Crystal	Symmetry	System	Theory	Remark	Result	experiment
Ta2V3Mo	R-3m	-	revTPSS	-	density of states within about 0.2 eV of the Fermi level 0.552 states/eV per atom	-
CoPtNi$_{4}$	P2/m, monoclinic	-	PBEsol	doubtful: it relaxed to a cell whose proportions differ from the given one's by over 8%	volume 11.3 Å³ per atom	-
Al$_{3}$B$_{2}$P$_{3}$As$_{2}$	R3m, rhombohedral	-	PBEsol	-	calculated smallest direct gap 0.518 eV	-
MgPd$_{2}$Sn	Fm$\bar{3}$m, cubic	-	HSE06	-	volume 16.7 Å³ per atom	-
Pb$_{2}$CaS$_{3}$	P$\bar{3}$m1, trigonal	-	PBEsol	-	electron effective mass 0.22 electron masses	-
hexagonal InFeO$_{3}$	P6$_{3}$/mmc, hexagonal	under 3 GPa pressure	PBEsol	not the ground state	magnetic moment 0.54 μB per atom	-
ScTiFe$_{4}$	F$\bar{4}$3m, cubic	-	AM05	doubtful	formation energy -0.29 eV per atom	-
L12 FePd$_{3}$	-	-	LDA	without LO-TO splitting	highest zone-center phonon 234 cm⁻¹	-
rhombohedral GeTe	-	[11$\bar{2}$0]–[1$\bar{1}$00] shear strain: +5.4%	LDA	-	energy relative to the unstrained cell 10.34 meV/atom; shear stress 2.265 GPa	-
NaTaOCl$_{4}$	C2, monoclinic	ε$_{biax}$ = -0.8% in the (100) plane	rVV10	without LO-TO splitting	highest zone-center phonon 502 cm⁻¹	-
famatinite (Cu$_{3}$SbS$_{4}$)	-	-	HSE06	doubtful: it includes the strain energy of another functional's geometry	formation energy -0.30 eV per atom	formation enthalpy = -248 kJ/mol (powder, 298 K, EMF)
Ba$_{2}$AlNbO$_{6}$	Fm$\bar{3}$m, cubic	-	PBEsol	-	bulk modulus 173 GPa	-
NiAu$_{3}$	I4/mmm, tetragonal	-	MACE-MPA-0 (machine-learned potential)	-	volume 16.3 Å³ per atom	-
In$_{2}$Al$_{4}$P$_{5}$Sb	P3m1, trigonal	-	PBEsol	-	shear modulus (Hill average) 35.97 GPa; Young's modulus (Hill average) 92.50 GPa; elastic constant C11 126.1 GPa; elastic constant C12 47.56 GPa; elastic constant C13 39.80 GPa	-
Ti$_{3}$MnFe$_{2}$	P4/mmm, tetragonal	-	SCAN	doubtful: it includes the strain energy of another functional's geometry	formation energy -0.32 eV per atom	-
WTi$_{2}$C$_{3}$	Cm, monoclinic	-	r²SCAN	-	density 8.198 g/cm³; mean distance to the nearest neighbour 2.146 Å; lattice constant a 7.359 Å; lattice constant b 2.975 Å; lattice constant c 6.022 Å; β of the conventional cell 104.2 °	-
scheelite-type YVO$_{4}$	I4$_{1}$/a, tetragonal	ε$_{biax}$ = -1% in the (100) plane	PBEsol	-	volume 11.5 Å³ per atom	unstrained YVO4 (I41/amd): volume = 13.28 Å³/atom (diffraction)
HfTiMnAu	P4mm, tetragonal	-	AM05	-	volume 15.8 Å³ per atom	-
Ta5VC6	P-3m1	-	PET-OMat-S (machine-learned potential)	-	bulk modulus 311 GPa	-
Sn$_{5}$CdS$_{6}$	C2/m, monoclinic	with the lattice vectors of Pb$_{5}$CdS$_{6}$	HSE06	-	calculated band gap 0.82 eV	-
BeTe	F-43m	-1% uniaxial strain along [001]	r²SCAN	-	mean lattice thermal conductivity at 300 K 80.78 W/(m K); lattice thermal conductivity across the c axis at 300 K 81.47 W/(m K); lattice thermal conductivity along the c axis at 300 K 79.42 W/(m K); mean lattice thermal conductivity at 300 K with a single isotope of each element 163.7 W/(m K)	-
ordered CaZnS$_{1.5}$Se$_{0.5}$	Pm, monoclinic	-	r²SCAN	-	calculated smallest direct gap 2.005 eV	-
BaSr$_{3}$Bi$_{2}$O	Immm, orthorhombic	-	PBEsol+D3	-	hole mass (harmonic mean over directions) 0.171 m_e; shear modulus (Hill average) 24.00 GPa; Young's modulus (Hill average) 60.35 GPa; highest zone-centre vibration of the computed cell 304.1 cm⁻¹; Poisson's ratio (Hill average) 0.257; longitudinal speed of sound in a polycrystal 3.433 km/s	-
InAl3Sb4	P3m1	-	PBEsol	without LO-TO splitting	highest zone-center phonon 319 cm⁻¹	-
V$_{2}$MnRu$_{2}$Ir	I4/mmm, tetragonal	-	PBEsol+SOC	not the ground state	density of states within about 0.4 eV of the Fermi level 1.099 states/eV per atom; largest spin moment on one atom 3.497 μB; largest orbital moment on one atom, in size 0.036 μB	-
SrPb$_{3}$Se$_{4}$	Cmmm, orthorhombic	-	DD-RSH-CAM+SOC	-	calculated smallest direct gap 0.436 eV	-
BaIn$_{2}$	P6$_{3}$/mmc, hexagonal	-	PBEsol	-	elastic constant C44 36.80 GPa; Poisson's ratio (Hill average) 0.201; longitudinal speed of sound in a polycrystal 3.319 km/s; transverse speed of sound in a polycrystal 2.030 km/s; elastic Debye temperature 211.3 K	-
half-Heusler HfRhAs	-	-	LDA	-	calculated band gap 0.22 eV	-
Nb6PtSn	Pm-3	-	PET-MAD-S 1.6 (machine-learned potential)	-	bulk modulus 160 GPa	-
Al$_{3}$AsSb$_{2}$	P3m1, trigonal	ε$_{biax}$ = -1.6% in the (0001) plane	LDA	-	volume 25.7 Å³ per atom	-
D03 Fe3Ga	Fm-3m	at 6 GPa	LDA	-	lowest optical phonon at the zone centre (negative if imaginary) 222.2 cm⁻¹	-
Ga2TeSe	R3m	+3% biaxial strain in the (0001) plane, other dimensions held	LDA	-	calculated band gap 0.27 eV	GaTe0.5Se0.5 (alloy, monoclinic, C2/m): band gap = 1.8 eV (nanostructure, photoluminescence)